r2SCAN meta-GGA gives Ag2MgSiSe3S (Cm) a volume of 24.2 Å³ per atom.
r2SCAN meta-GGA gives Rh2PtSn4 (R-3m) a volume of 20.4 Å³ per atom.
DFT (PBEsol) gives pyrite-type iron ditelluride a volume of 19.6 Å³ per atom. Measurements on FeTe2 (Pnnm) find a volume of 21.44 Å³/atom (diffraction).
r²SCAN+rVV10 gives Th5As4Se (Immm) a volume of 26.7 Å³ per atom.
r²SCAN+U gives MnTi2O6 (P42/mnm) a volume of 10.1 Å³ per atom.
HSE06 hybrid DFT predicts that anti-bixbyite trizinc dinitride has a volume of 11.6 Å³ per atom.
r²SCAN+rVV10 predicts that K2BaBr6 (P-1) has a volume of 33.8 Å³ per atom.
DFT (PBEsol) gives Zr4ZnGa10Al (P4mm) a volume of 16.7 Å³ per atom.
r2SCAN meta-GGA predicts that U3Ni3Sb4 (I-43d) has a volume of 21.0 Å³ per atom.
r²SCAN+rVV10 gives bismuth oxyselenide (I4/mmm) a volume of 18.4 Å³ per atom. As measured, it has a volume of 18.49 Å³/atom (diffraction).
r2SCAN meta-GGA gives Ba24Sc23AlO60 (Pm) a volume of 15.6 Å³ per atom.
r2SCAN meta-GGA gives AlIrO4 (P21/c) a volume of 9.8 Å³ per atom.
r²SCAN+U predicts that V6O13 (Cm) has a volume of 11.5 Å³ per atom. In experiments on V6O13 (Pc), the volume is 11.54 Å³/atom (95 K, diffraction).
r²SCAN+rVV10 gives NaSc3Se4 (R-3m) a volume of 21.3 Å³ per atom.
rVV10 gives Ge2Te (Cmcm) a volume of 29.4 Å³ per atom.
r²SCAN+rVV10 gives CaCdW2O8 (I-4) a volume of 12.5 Å³ per atom.
r²SCAN+rVV10 gives Cu2CdSnSe3S (Cm) a volume of 23.3 Å³ per atom.
r²SCANh gives Sr4Sn11MoO16 (P1) a volume of 18.5 Å³ per atom.
r2SCAN meta-GGA predicts that Rh2Zn3Sn2 (P6_3/mmc) has a volume of 16.9 Å³ per atom.
r²SCAN+rVV10 gives NbSeS (P-3m1) a volume of 21.0 Å³ per atom.
r2SCAN meta-GGA gives Rb24Pb7BiF48 (P1) a volume of 20.2 Å³ per atom.
r2SCAN meta-GGA gives SrLaMnTaO6 (P21) a volume of 13.2 Å³ per atom.
r²SCAN+rVV10 predicts that Hf3Ni3Sb4 (I-43d) has a volume of 18.3 Å³ per atom.
r2SCAN meta-GGA predicts that YPdAg2 (I4/mmm) has a volume of 18.9 Å³ per atom.
r²SCAN+rVV10 gives TlTe2 (Cmcm) a volume of 36.3 Å³ per atom.
r2SCAN meta-GGA predicts that Ba24Bi15O60(AsO4) (R3m) has a volume of 18.4 Å³ per atom.
r2SCAN meta-GGA predicts that K6Pb2O5 (P-1) has a volume of 22.7 Å³ per atom.
SCAN predicts that Ba2Ag2Te3 (C2/m) has a volume of 33.4 Å³ per atom.
r²SCAN+rVV10 gives CaMgAg (Pnma) a volume of 24.5 Å³ per atom.
r²SCAN+U predicts that AlV3O9 (C2/c) has a volume of 14.5 Å³ per atom.
r2SCAN meta-GGA gives Ca2AuZn5 (Cmcm) a volume of 19.6 Å³ per atom.
DFT (PBEsol) gives ScMo (P4/nmm) a volume of 18.9 Å³ per atom.